Benchmark for BaIn2Se4 (Fddd)

### Band gap
| source | value | notes |
|---|---|---|
| measured | 2.62 eV | single crystal, 11 K, optical energy gap |
| HISS | 3.04 eV | calculated |
| HSEsol | 2.63 eV | calculated |
| HSE06 | 2.67 eV | calculated |
| r2SCAN+rVV10 | 2.22 eV | calculated |